Computed values

1. NaLiB₂C₂N₂H₆ in P3̄m1, trigonal: DFT-HSE06 average volume per atom 11.2 Å³ per atom
2. SbF3 in Ama2: r2SCAN+rVV10 average volume per atom 15.5 Å³ per atom [expt.: volume 16.76 Å³/atom (diffraction)]
3. BaMgMo2O8 in P-3m1: DFT-r2SCAN average volume per atom 16.8 Å³ per atom
4. Y-Zn compound Y₃Zn₁₁ in Immm, orthorhombic: DFT-r2SCAN average volume per atom 17.4 Å³ per atom